Simulation summary

AsMg3P in Cmme, No. 67, -3% biaxial strain in the (100) plane | GLLB-SC | calculated minimum vertical band gap 2.033 eV
rock-salt SeY | GGA-PBE | atomic volume 24.0 Å^3/atom; vs experimental value: volume = 23.19 Å³/atom (diffraction)
O6Pb2SnZr in P4/mmm, No. 123 | r²SCAN | enthalpy of formation -2.16 eV atom⁻¹
Li2Mg2O5Pb2 in P-3m1, No. 164, on the lattice of Li2Ba2Mg2O5 | HSE06@PBE | calculated minimum vertical band gap 1.824 eV
InN3Y2 in P-3m1, No. 164 | DFT-LDA | atomic volume 13.4 Å^3/atom
WMo7 in P2/m, +2.4% shear strain between [001] and [010] | EAM (force field) | E_strained − E_unstrained 3.473 meV atom⁻¹ | shear stress σs 2.957 GPa
La3O6Y in R-3, No. 148, -2% biaxial strain in the (0001) plane | DFT-LDA | calculated minimum vertical band gap 3.788 eV
ordered W0.5Mo0.5Se2 in P-3m1, No. 164, -1.5% uniaxial strain along [11-20], other dimensions held | PBE+D3(BJ) | mean distance to the closest neighbouring atom 2.524 Å | minimum first-shell distance around W 2.528 Å | distance from tungsten to the furthest atom in its first coordination sphere 2.537 Å
MoO5W in Amm2, No. 38 | GGA-PBEsol | D(E) averaged from about 0.2 eV below to about 0.2 eV above EF 0.299 states/eV per atom
C2N4Nb5Ta in C2/m, No. 12 | PET-OMAD-S (machine-learned potential) | atomic volume 10.7 Å^3/atom
TaCo2Al in P4/mmm | PW91 | atomic volume 13.2 Å^3/atom
ordered Ga0.75Al0.25N in Cm, No. 8, -3% uniaxial strain along [001] | GGA-PBEsol | calculated minimum vertical band gap 2.326 eV; vs experimental value: Ga0.75Al0.25N (alloy, P63mc): band gap = 3.95 eV (film, 106 nm, 300 K, spectroscopic ellipsometry)
Al5GaP6 in Cm, No. 8 | DFT-LDA | hole effective mass mh* harmonically averaged over directions 0.305 m0
MoRu3 in Pm-3m, No. 221 | GGA-PBE | atomic volume 14.3 Å^3/atom
SrTiO3 in P4mm, +1.6% biaxial strain in the (001) plane | GGA-PBE | calculated minimum vertical band gap 2.176 eV; vs experimental value: unstrained SrTiO3 (cubic perovskite, Pm-3m): smallest direct gap = 3.77 eV (single crystal, 300 K, spectroscopic ellipsometry)
Sc6InN7 in C2/m | r2SCAN+rVV10 | hole effective mass mh* harmonically averaged over directions 0.472 m0
CGa4 in P-43m, No. 215 | MS2 | enthalpy of formation 0.53 eV atom⁻¹
Co6K2O7 in Pnnm, No. 58 | r²SCAN | largest atomic spin magnetic moment 2.540 Bohr magnetons
HfNbO6Sr2 in P4/mmm, No. 123, at 6 GPa | r²SCAN | atomic volume 13.2 Å^3/atom
ScGa2AlO6 in R3 | GGA-PBEsol (remark: doubtful) | hole effective mass mh* harmonically averaged over directions 2.314 m0
In2GaAlO6 in R3 | DFT-LDA (remark: doubtful: it includes the strain energy of another functional's geometry) | enthalpy of formation -2.29 eV atom⁻¹
MoS2, isolated sheet, +1.6% uniaxial strain in its plane, at right angles to a shortest lattice vector | DFT-LDA | lowest optical phonon frequency at Γ (imaginary shown as negative) 287.0 cm-1
CsCuS2 in Cmcm, No. 63 | DFT-LDA (remark: doubtful) | hole effective mass mh* harmonically averaged over directions 1.709 m0
antiperovskite CGaNi3 | PW91 | D(E) averaged from about 0.2 eV below to about 0.2 eV above EF 0.448 states/eV per atom